Si2GeSn [Pmm2, no. 25], under biaxial strain of +4.5% in the (001) plane, other dimensions fixed by PET-OMAD-S (machine-learned potential) -> E_strain 40.63 meV/atom, avg. in-plane stress (+ = tension) 5.506 GPa
GeBi2Te4 [I-4m2, no. 119] by DFT (PBEsol) -> minimum optical phonon frequency ω_min at the Γ point (imaginary modes negative) -74.34 1/cm
In2AlAs2Sb [P-3m1], on the lattice of In2AlP2Sb by r2SCAN meta-GGA -> average nearest-neighbor distance 2.727 Å, average nearest-neighbor distance at the 6-coordinate As site 2.687 Å
Zr3Ta5Si8 [Pm, no. 6] by WC -> E_f -0.7 eV per atom
MgTa2Pt4Zn [R-3m, no. 166] by r2SCAN meta-GGA -> cell volume per atom 16 Å³/atom
Pd2Te [P63/mmc, no. 194] by PBEsol+DMFT -> largest long-lived d-shell local moment in the paramagnetic state 0.030 μB, largest instantaneous d-electron local moment 0.709 μB, m*/m_band 1.042
VPO5 [P42/mbc], +2% uniaxial strain along [001], other dimensions held by DFT (PBEsol) -> ε(0) 12
Zn2V3MnO8 [R-3m, no. 166], (0001)-plane biaxial strain: -0.75% by MACE-MPA-0 (machine-learned potential) -> E_strain 1.021 meV/atom, avg. in-plane stress (+ = tension) -1.950 GPa
W2TaS4Te2 [P3m1, no. 156] by rev-vdW-DF2 -> volumetric mass density 8.238 g/cm^3, average nearest-neighbor distance 2.563 Å, unit cell dimension a 3.254 Å, cell parameter along the c axis 20.49 Å, average nearest-neighbor distance at the 6-coordinate Ta site 2.818 Å
TaVN2 [P-3m1, no. 164] by r2SCAN meta-GGA -> E_f -1.1 eV per atom
KIrS2 [P-3m1, no. 164] by SevenNet-0 (machine-learned potential) -> modulus of rigidity (Hill average) 25.51 GPa, Hill Young's modulus EH 66.79 GPa, elastic stiffness coefficient c11 111.0 GPa, elastic stiffness coefficient c12 54.11 GPa, elastic stiffness coefficient c13 28.68 GPa, elastic stiffness coefficient c33 89.36 GPa
Ru6HfGe4 [P-6m2, no. 187] by r2SCAN meta-GGA -> bulk modulus 225 GPa
NaAuH2S2 [Pm, no. 6] by GW (G0W0 from PBE) -> computed VBM–CBM gap 2.1 eV
InAg2Sb [P4/mmm] by HSE06 hybrid DFT -> density of states within about 0.2 eV of the Fermi energy 0.372 states/eV per atom, Fermi-surface average of vF 9.884 10⁵ m/s
C15 HoAl2, [001] axis strained uniaxially by +2.4% by DFT (PBEsol) (remark: not the ground state; doubtful: the cells may differ in a second way, such as a distortion that only some of them made, so their differences needn't come from the stated change) -> net magnetic moment μ 1.2 Bohr magnetons per atom; vs expt.: HoAl2 (Fd-3m): net moment 3.05 μB/atom (at 2 K, on a single crystal)
Co3Pd2Ge3 [P3m1, no. 156] by RPA@PBEsol (remark: doubtful: it includes the strain energy of another functional's geometry) -> E_f 0.0 eV per atom